Calculated properties

Within GLLB-SC, BaSrTi2O6 (BST 50/50) [P4/mmm] is found to have a mean electron effective mass of 0.79 electron masses.
Within mBJ, YSi2VO8 [I-4m2] (fixed InSi2VO8 cell) (remark: doubtful) is found to have a hole mass (harmonic mean over directions) of 1.519 m_e.
VTaO4 [Cmc2_1] was studied in PBE (remark: not the ground state), where its formation energy equals -2.42 eV per atom.
HfVO4 [I-4m2] (relaxed from I-4m2) was studied in PBEsol, where its net magnetic moment equals 0.17 μB per atom.
WC-type niobium(III) nitride [P-6m2] was studied in revPBE, where its density of states within about 0.2 eV of the Fermi level equals 0.115 states/eV per atom.
Within r2SCAN, AgBi [Fm-3m] is found to have a calculated band gap of 0.00 eV. In experiments on AgBi (phase not stated), the band gap is 0 eV (a metal, no gap).
In2SeS [P-6m2] was studied in PBE+D3, where its hole mass (harmonic mean over directions) equals 0.178 m_e.
Sc2AlN3 [Immm] (biaxial ε_∥ = +1.5%, (001) plane) was studied in r2SCAN, where its calculated smallest direct gap equals 2.114 eV.
Within RPBE, FeCo2Ni [P4/mmm] (-1% uniaxial strain along [100]) is found to have a net magnetic moment of 1.58 μB per atom.
V6CN2 [P312] was studied in PBEsol, where its density of states within about 0.2 eV of the Fermi level equals 0.516 states/eV per atom.
MnRuAs [P-62m] was studied in PBE, where its net magnetic moment equals 1.33 μB per atom. In experiments on MnRuAs (P-62m), the saturation moment per atom is 1.32 μB (powder, saturation magnetization).
Y6ScInN8 [C2/m] (uniaxial [001] strain of -2.4%) was studied in PET-MAD-S 1.6 (machine-learned potential), where its volume equals 13.8 Å³ per atom.
Within PET-OMAD-S (machine-learned potential), InGaP2 [P-4m2] (on the lattice of InGaAs2) (remark: without LO-TO splitting) is found to have a highest zone-center phonon frequency of 285 cm⁻¹. Experimentally, unstrained InGaP2 (alloy, F-43m) has a highest zone-centre phonon of 372 cm⁻¹ (infrared transmission).
Within PBE+D3(BJ), ZrCl3 (zirconium(III) chloride) [P6_3/mcm] (biaxial ε_∥ = -1%, (11-20) plane) is found to have an energy relative to the unstrained cell of 1.142 meV/atom and a mean in-plane stress, positive in tension of -0.650 GPa.
Within CHGNet 0.3.0 (machine-learned potential), Ti3MoSi8 [C222] (biaxial ε_∥ = -1%, (001) plane) is found to have an energy relative to the unstrained cell of 1.656 meV/atom and a mean in-plane stress, positive in tension of -1.849 GPa.
Within rSCAN, a nanosheet of CdBr2 (cadmium dibromide) (fixed CdCl2 cell) is found to have an electron affinity of 3.44 eV.